## beta-manganous sulfide
r2SCAN+rVV10 results
volume per atom: 21.0 Å^3/atom
lab value: volume = 21.95 Å³/atom (diffraction)

## MnFe2O4 (Imma)
r2SCAN+U results
volume per atom: 11.1 Å^3/atom
lab value: MnFe2O4 (Fd-3m): volume = 10.96 Å³/atom (diffraction)

## TaMnFe₄ (F4̄3m)
r²SCAN results
volume per atom: 13.0 Å^3/atom

## K2Na(NO3)3 (P31)
r2SCANh results
volume per atom: 14.1 Å^3/atom

## Tl₂PaUO₆ (Fm3̄m)
r2SCAN+U results
volume per atom: 16.5 Å^3/atom

## FeRhF₆ (R3̄)
GGA-PBE results
volume per atom: 13.2 Å^3/atom

## KCo4O8 (P21/m)
HSE results
volume per atom: 9.7 Å^3/atom

## Co₃FeSe₈ (R3̄)
r²SCAN results
volume per atom: 16.8 Å^3/atom

## EuY3S4 (Pmmm)
r²SCAN results
volume per atom: 21.9 Å^3/atom

## dirubidium telluride (P6̄2m)
r2SCAN+rVV10 results
volume per atom: 45.2 Å^3/atom

## Ra₂TiTcO₆ (Fm3̄m)
r2SCAN+U results
volume per atom: 13.5 Å^3/atom

## CsVBr₃ (P6₃/mmc)
GGA-PBE results
volume per atom: 33.2 Å^3/atom
lab value: volume = 31.36 Å³/atom (diffraction)

## MgTiF6 (R-3)
r2SCAN+U results
volume per atom: 13.2 Å^3/atom

## La4Co3O10 (I4/mmm)
GGA-PBE results
volume per atom: 12.1 Å^3/atom

## CaY₃Se₃ (Pm3̄m)
r²SCAN results
volume per atom: 26.8 Å^3/atom

## MgZn3Te4 (I-42m)
r²SCAN results
volume per atom: 29.8 Å^3/atom

## potassium nickel(IV) periodate (P312)
GGA-PBE results
volume per atom: 15.0 Å^3/atom

## NaPdF₆ (R3̄)
r²SCAN results
volume per atom: 13.6 Å^3/atom

## AlSiTe₃ (P3̄1m)
vdW-DF3-opt2 results
volume per atom: 28.9 Å^3/atom

## Ti₂Ta₂AlC₃ (P6₃/mmc)
r²SCAN results
volume per atom: 12.5 Å^3/atom

## NaNbS₆ (Cc)
r²SCAN results
volume per atom: 21.7 Å^3/atom

## Li₂MgTiO₄ (I4/mmm)
r²SCAN results
volume per atom: 8.6 Å^3/atom

## RbCuZnTe₂ (I4̄m2)
HSEsol results
volume per atom: 27.6 Å^3/atom

## KPdI₃ (P2/m)
r2SCAN+rVV10 results
volume per atom: 41.0 Å^3/atom

## MgSn₂F₆ (P2₁/c)
r²SCAN results
volume per atom: 16.3 Å^3/atom

## Rb₃Pd₈Tl₄ (R3̄m), without spin polarization
r²SCAN results
volume per atom: 31.6 Å^3/atom

## ErS2 (P4/nmm)
r²SCAN results
volume per atom: 19.2 Å^3/atom

## CaTa2O6 (C2/m), no spin
GGA-PBE results
volume per atom: 14.2 Å^3/atom
lab value: CaTa2O6 (Pnma): volume = 12.41 Å³/atom (diffraction)

## caesium thorate (Cmc2₁)
r2SCAN+rVV10 results
volume per atom: 24.6 Å^3/atom

## BaSnPo₂ (R3̄m)
GGA-PBE results
volume per atom: 41.2 Å^3/atom

## NaAlSi (Pnma)
LAK results
volume per atom: 19.3 Å^3/atom
lab value: NaAlSi (P4/nmm): volume = 21.03 Å³/atom (diffraction)

## BaCd(SO₄)₂ (P321)
r²SCAN results
volume per atom: 14.6 Å^3/atom